Computed values

Crystal, Symmetry, Functional, B_0 [GPa], experiment
Pd, -, DFT-PBEsol, 206, "bulk modulus 195.4 GPa (0 K, low-temperature limit)"
Nb2WTa, No. 216, DFT-r2SCAN, 215, -